Simulation summary

Crystal, Space group, System, Functional, Remark, Result, expt.
CoMn3B2, "Fmm2, orthorhombic", -, DFT (PBE), -, energy of formation -0.3 eV/atom, -
ScAuGe, P63mc, +3% biaxial strain in the (11-20) plane, r2SCAN meta-GGA, -, lattice constant a 4.394 Å; lattice constant c 7.123 Å; density 9.035 g/cm³; mean distance to the nearest neighbour 2.691 Å; shortest distance from Ge to its first shell of neighbours 2.611 Å; longest distance from Ge to its first shell of neighbours 3.437 Å, unstrained ScAuGe (P63mc): a = 4.308 Å (Guinier powder X-ray diffraction)
spinel CdCr2S4, -, -, DFT-LDA, -, net moment 0.9 μB/atom, saturation moment per atom 0.8571 μB
Ba10InAl10Sn, "Pmm2, orthorhombic", -, MACE-MPA-0 (machine-learned potential), -, energy of formation -0.3 eV/atom, -
ZrGe2SiO8, Cmmm, -, WC, -, theoretical smallest direct gap 2.101 eV, -
ThTc2Si2, "I4/mmm, tetragonal", "biaxially strained by +1.6% in the (001) plane, cell otherwise fixed", SevenNet-l3i5 (machine-learned potential), -, lowest optical phonon at the zone centre (negative if imaginary) 58.00 cm⁻¹, -
SrTiO3, "P4mm, tetragonal", biaxially strained by +1.6% in the (001) plane, r2SCAN meta-GGA, doubtful, hole mass (harmonic mean over directions) 1.188 m_e, -
CeB3C3, "R3m, rhombohedral", -, DFT (PBEsol), -, net moment 0.0 μB/atom, -
ScN, "P6_3mc, hexagonal", cell parameters taken from GaN, PBE0, -, theoretical smallest direct gap 5.116 eV, "unstrained ScN (rock-salt, Fm-3m): smallest direct gap 2.1 eV"
GeTiO4, "P2_1/c, monoclinic", -, revPBE, -, theoretical band gap 1.5 eV, -
NaTaSeS, "P-6m2, hexagonal", -, MS2, doubtful: it includes the strain energy of another functional's geometry, energy of formation -1.1 eV/atom, -
Pt2PdNiSi4, "Pm, monoclinic", -, r2SCAN meta-GGA, doubtful: it includes the strain energy of another functional's geometry, energy of formation -0.6 eV/atom, -
InGaNSb, "P3m1, trigonal", biaxially strained by -3% in the (0001) plane, LAK, -, density of states within about 0.2 eV of the Fermi level 0.218 states/eV per atom, -
Bi3SbS3Te3, -, "sheet, strained -1% along both in-plane axes", DFT (PBE), -, mean distance to the nearest neighbour 2.912 Å; height between the outermost atoms 7.283 Å; shortest distance from Te to its first shell of neighbours 2.993 Å; longest distance from Te to its first shell of neighbours 3.050 Å, -
CdBr2, -, sheet, r2SCAN meta-GGA, -, energy of formation -1.2 eV/atom, -
AlB3Sb4, "P-6m2, hexagonal", -, PBE+D3(BJ), -, density 5.136 g/cm³; mean distance to the nearest neighbour 2.362 Å; lattice constant a 4.010 Å; lattice constant c 12.69 Å; mean distance from the Sb site to its 3 nearest neighbours 2.362 Å, -